Simulation summary

compound & symmetry & case & method & remark & result & lab value \\
\hline
Sc2PbHfO6 & R3 & - & HSE06 & - & volume per atom 13 Å³ per atom & - \\
Al3GaS4Se2 & Cm & - & HSE06 & - & ρ 2.922 g/cm³; mean distance to the closest neighbouring atom 2.293 Å; unit-cell edge length a 12.53 Å; b-axis lattice constant 6.870 Å; unit-cell edge length c 6.891 Å; lattice angle β of the conventional cell 123.1 ° & - \\
WMo$_2$H$_3$ & Cmcm, #63 & - & HSE06 & - & polycrystalline P-wave velocity 6.549 km s⁻¹; v$_t$ (polycrystal) 3.673 km s⁻¹; θ$_D$^el 593.9 K & - \\
Mg2Hg2SSe3 & P3m1 & on the lattice of Cd2Hg2SSe3 & PBEsol & without LO-TO splitting & highest optical phonon frequency at Γ 323 1/cm & - \\
Al$_2$GaP$_3$ & P6$_3$mc, #186 & - & PET-OMat-S (machine-learned potential) & - & orientation-averaged phonon thermal conductivity at room temperature 42.95 W m⁻¹ K⁻¹; lattice thermal conductivity perpendicular to the c axis at room temperature 48.51 W m⁻¹ K⁻¹; phonon thermal conductivity along the c-axis at room temperature 31.82 W m⁻¹ K⁻¹; κ$_l$,avg (300 K, no isotope scattering) 43.76 W m⁻¹ K⁻¹ & - \\
AlInS$_2$ & Pnma, #62 & - & PBEsol & - & calculated smallest direct gap 1.165 eV & - \\
MgV2O6 & C2/m & - & PET-MAD-S 1.6 (machine-learned potential) & doubtful: the cells may differ in a second way, such as a distortion that only some of them made, so their differences needn't come from the stated change & volume per atom 13 Å³ per atom & volume = 11.28 Å³/atom (diffraction) \\
CdPb$_3$Se$_2$Te$_2$ & R3m, #160 & - & RS-DDH & - & calculated smallest direct gap 0.971 eV & - \\
GaAl$_2$Zn$_6$V$_3$ & C2/m, #12 & pressure: 4 GPa & PET-OMAD-S (machine-learned potential) & without LO-TO splitting & highest optical phonon frequency at Γ 363 1/cm & - \\
CoIrGe2 & Pmn21 & - & r2SCAN & without LO-TO splitting & highest optical phonon frequency at Γ 285 1/cm & - \\
ZrNbCN & R3m, #160 & keeping the VZrCN lattice & HSE06 & - & wavenumber of the lowest-lying optical phonon at the Brillouin zone centre (negative if imaginary) 202.7 1/cm & - \\
Al3NP2 & P63mc & - & r2SCAN & - & wavenumber of the lowest-lying optical phonon at the Brillouin zone centre (negative if imaginary) 64.94 1/cm & - \\
PSeCl & P3m1 & - & r²SCAN+D4 & - & orientationally averaged effective hole mass (harmonic average) 0.773 mₑ & - \\
BiPS2I2 & Pm & - & N12 & doubtful & orientationally averaged effective hole mass (harmonic average) 0.983 mₑ & - \\
Ta4CN3 & P2/m & - & PBEsol & - & wavenumber of the lowest-lying optical phonon at the Brillouin zone centre (negative if imaginary) 117.8 1/cm; electron-phonon coupling strength λ 0.348; electron MFP at room temperature 7.698 nm & - \\
Ga$_2$SiTe & I$\bar{4}$2d, #122 & uniaxial strain ∥ [001]: +1% & HSE06 & - & calculated smallest direct gap 1.617 eV & - \\
In$_5$N$_2$PSbAs & Cm, #8 & - & HSE06 & - & average DOS within approximately ±0.4 eV of the Fermi level 0.058 states/eV per atom; ΔE$_{mix}$ vs. Imm2 In$_5$N$_2$PAs$_2$ and Imm2 In$_5$N$_2$PSb$_2$ 2.134 meV atom⁻¹ & - \\
Ga5Sn & Cmmm & - & SOGGA & - & average DOS within approximately ±0.2 eV of the Fermi level 0.426 states/eV per atom & - \\
Ba2AuO3 & Immm & - & PBEsol & - & wavenumber of the lowest-lying optical phonon at the Brillouin zone centre (negative if imaginary) 79.56 1/cm & - \\
Tl$_2$YLaTe$_3$S & Pm, #6 & - & PBEsol & - & enthalpy of formation -1.1 eV/atom & - \\
Bi4S5Te & C2/m & - & HSE06 & - & calculated smallest direct gap 1.165 eV; orientationally averaged effective hole mass (harmonic average) 0.359 mₑ & - \\
half-Heusler BiRhZr & - & -2% biaxial strain parallel to (001) & PBEsol & - & static k value 25 & - \\
MoKLiO$_4$ & I$\bar{4}$, #82 & keeping the LiAgMoO$_4$ lattice & HSE06+BSE & - & E$_b$^exc of the direct-exciton ground state 3.156 eV; photon energy of the first optically allowed exciton resonance 3.216 eV; refractive index at 589 nm including excitonic effects 1.739 & - \\
GaZn$_3$Zr$_2$ & Pmm2, #25 & - & SevenNet-0 (machine-learned potential) & - & bulk modulus 106 GPa & - \\
GaAl$_3$InCuSe$_8$ & R3m, #160 & - & r2SCAN & - & enthalpy of formation -0.8 eV/atom & - \\
SnAuSb & F$\bar{4}$3m, #216 & - & RPA@r²SCAN & - & enthalpy of formation 0.0 eV/atom & - \\
AlWTa & Fmm2, #42 & - & HSE06 & - & volume per atom 16 Å³ per atom & - \\
InCdAsS & R3m, #160 & - & PET-OMAD-S (machine-learned potential) & without LO-TO splitting & highest optical phonon frequency at Γ 269 1/cm & - \\
Ba2Zn4AlGaGe2 & Amm2 & on the lattice of Ba2Zn4AlGaSn2 & PBEsol & - & wavenumber of the lowest-lying optical phonon at the Brillouin zone centre (negative if imaginary) 44.75 1/cm & - \\
AgCaO$_2$ & P4/mmm, #123 & keeping the SrAgO$_2$ lattice & HSE06 & without LO-TO splitting & highest optical phonon frequency at Γ 566 1/cm & - \\
Sn$_4$SSe$_7$ & P3m1, #156 & - & rVV10 & - & shear modulus (VRH average) 17.09 GPa; E$_{VRH}$ 44.10 GPa; elastic stiffness c11 93.98 GPa; elastic stiffness c12 28.81 GPa; elastic stiffness c13 20.57 GPa & - \\
Ga$_2$Zr$_6$P & P$\bar{6}$2m, #189 & - & HSE06 & - & average DOS within approximately ±0.2 eV of the Fermi level 0.574 states/eV per atom & - \\